Simulation summary

Calculations on FeNi2Ga in #139 (fixed FePt2Ga cell) with GGA-PBEsol yield an average nearest-neighbor distance ⟨d_NN⟩ of 2.675 Å and a ⟨d_NN⟩ (Ni site, 12-fold coordination) of 2.703 Å.
With GGA-PBEsol, we obtain for Fr2NaLiS2 in #115 a Debye temperature from elastic constants of 165.2 K.
With LDA, we obtain for L12 Ni3Fe in #221 a calculated band gap of 0.0 eV.
With EAM (force field), we obtain for Co2AgCu2 in #107 a cell volume per atom of 13 Å3/atom.
With r²SCAN, we obtain for SrCu5Te6 in #12 an enthalpy of formation of -0.3 eV per atom.
Calculations on CaAuGe2 in #63 (fixed SrAuGe2 cell) with TASK yield a N(E) within ~0.2 eV of E_F of 0.323 states/eV per atom.
When PdSe (P42/mbc) is measured, the volume is 19.50 Å³/atom (153 K, diffraction). Calculations on PdSe (palladium(II) selenide) in #194 with GGA-PBEsol yield a cell volume per atom of 18 Å3/atom.
With Stillinger-Weber (force field), we obtain for Zn5HgSe6 in #1 (remark: doubtful: it relaxed to a cell whose proportions differ from the given one's by over 8%) a cell volume per atom of 22 Å3/atom.
With HSE, we obtain for PtNi7B4 in #35 a calculated band gap of 0.0 eV.
Calculations on Fe3In2B2 in Cmmm (spins alternating (100) planes) with r²SCAN yield a N(E) within ~0.4 eV of E_F of 0.533 states/eV per atom and a largest atomic spin magnetic moment of 2.590 μ_B.
Calculations on C2H12Ga2N2 in #14 (under 2 GPa pressure) with rVV10 (remark: doubtful) yield a hole effective mass m_h* harmonically averaged over directions of 1.809 mₑ.
In experiments on Cu2GeSe3 (Cc), the volume is 21.48 Å³/atom (293 K, diffraction). Calculations on Cu2GeSe3 (copper germanium selenide) in #8 with r²SCAN yield a cell volume per atom of 22 Å3/atom.
Calculations on RuCoNi2 in Imm2 (-0.75% uniaxial strain along [001]) with PBEsol+DMFT yield a calculated band gap of 0.0 eV.
With r2SCAN+rVV10, we obtain for PbSnS2 in #38 ((001) plane strained biaxially by +2%, remaining dimensions unchanged) an average nearest-neighbor distance ⟨d_NN⟩ of 2.620 Å, a minimum distance from Sn to its nearest neighbors of 2.521 Å and a maximum first-shell Sn–neighbour separation r_max of 2.521 Å.
With GGA-PBEsol, we obtain for MnFe3Al2 in #65 (under 8 GPa pressure) a calculated band gap of 0.0 eV.
With GGA-PBEsol, we obtain for MnRhPd6 in #123 (remark: doubtful) a net magnetization of 0.0 μ_B/atom.
With r2SCAN+rVV10, we obtain for Ge4Sb2S7 in R-3m (-2% uniaxial strain along [1-100]) a ΔE vs. the undeformed cell of 2.710 meV per atom and a uniaxial tensile stress (negative in compression) of -1.972 GPa.
With HSE, we obtain for Lu2CN2O2 in #194 (fixed In2CN2O2 cell) a calculated minimum direct band gap of 5.416 eV and a hole effective mass m_h* harmonically averaged over directions of 2.006 mₑ.
Calculations on WCo7 in #225 with GGA-PBEsol yield a N(E) within ~0.2 eV of E_F of 1.059 states/eV per atom, a spin polarization P close to the Fermi level of -47.18 %, a Hill shear modulus of 117.7 GPa, a Young's modulus E in the Hill approximation of 306.3 GPa, a single-crystal elastic constant C11 of 335.9 GPa and a single-crystal elastic constant C12 of 216.2 GPa.
In experiments on unstrained Cu2ZnGeSe4 (phase not stated), the band gap is 1.63 eV (direct). With HSE, we obtain for stannite copper zinc germanium selenide (biaxial ε_∥ = +0.75%, (110) plane) a calculated band gap of 0.8 eV.
Calculations on a two-dimensional structure of ReMoTe4 with r²SCAN yield a workfunction of 4.4 eV.
Experiment gives AgSbO3 (R-3) an optical gap of 2.5 eV (at room temperature, by spectroscopic ellipsometry, on a pressed pellet). Calculations on ilmenite AgSbO3 in R-3 with HSE yield a calculated band gap of 1.8 eV.
With PET-OMat-S (machine-learned potential), we obtain for WCr10 in #12 an enthalpy of formation of 0.0 eV per atom.
With SOGGA, we obtain for Co3AgCu4 in #8 a net magnetization of 0.6 μ_B/atom.